HSE gives Rh<sub>3</sub>Zn<sub>2</sub>In in P4/mmm a bulk modulus B<sub>0</sub> of 181 GPa.

SevenNet-l3i5 (machine-learned potential) predicts that NiRu<sub>3</sub>Co<sub>2</sub> in Amm2 (remark: without LO-TO splitting) has a top zone-centre optical mode of 283 1/cm.

HSE predicts that Ca<sub>2</sub>NbN<sub>3</sub> in C2/c has a calculated bandgap energy of 3.39 eV.

vdW-DF-cx predicts that CaSe in R-3m has a hole conductivity effective mass (directional harmonic mean) of 0.943 m₀.

HSE gives WTiCrC<sub>3</sub> in P-6m2 (P-6m2 order with 14% unlike pairs) a magnetic moment per atom of 0.22 μB/atom.

GGA-PBEsol predicts that Ta<sub>2</sub>O<sub>5</sub> in C2/m (+2.4% uniaxial strain along [001]) has a calculated direct band gap of 3.329 eV. In the lab, unstrained Ta2O5 (Amm2) shows a band gap of 4.0 eV (powder, diffuse reflectance).

r²SCAN gives K3NaAg2SbBi in Pm (Pm order with 48% unlike pairs) an average volume per atom of 33.1 Å^3/atom.

sX-LDA gives HfPtO<sub>4</sub> in Cmmm (started as P2/m) a calculated bandgap energy of 2.09 eV.

PET-OMat-S (machine-learned potential) predicts that Hf2SnC MAX phase in P63/mmc has an average volume per atom of 17.5 Å^3/atom.

PET-OMAD-S (machine-learned potential) gives Sc<sub>4</sub>ZrAg<sub>5</sub> in P4/mmm a G<sub>VRH</sub> of 28.24 GPa, an aggregate Young's modulus Y (VRH) of 76.72 GPa, a C11 of 104.8 GPa, a C12 of 80.51 GPa, a C13 of 83.22 GPa and a C33 of 108.8 GPa.

AM05 predicts that Sr<sub>3</sub>ZrTi<sub>2</sub>O<sub>9</sub> in P-3m1 (remark: doubtful: it includes the strain energy of another functional's geometry) has a formation energy from the elements of -3.29 eV/atom.

HSE predicts that Mn<sub>2</sub>S<sub>3</sub> in R-3c (-1.5% biaxial strain in the (0001) plane) has a magnetic moment per atom of 0.00 μB/atom.

PET-OMAD-S (machine-learned potential) gives ordered In<sub>0.25</sub>Ga<sub>0.75</sub>Sb<sub>0.5</sub>As<sub>0.5</sub> in P3m1 an average volume per atom of 27.0 Å^3/atom.

GGA-PBEsol predicts that Rb<sub>2</sub>BaZn<sub>2</sub>S<sub>4</sub> in P1 has an electron effective mass of 0.30 m₀.

MACE-MPA-0 (machine-learned potential) gives LuZnPO in R-3m (-2.4% uniaxial strain along [0001]) an E(ε) − E(0) of 4.930 meV per atom and a tension-positive uniaxial stress of -4.070 GPa.

HSE gives ZrFePd<sub>2</sub> in I4/mmm an aggregate shear-wave velocity V<sub>S</sub> of 2.501 km s⁻¹ and a Debye temperature (elastic) of 330.9 K.